First-principles data

Q: What does LDA give for CsCl-type YZn?
A: The cell volume per atom is 21 A^3/atom.
Experimentally, it has a volume of 22.56 Å³/atom (diffraction).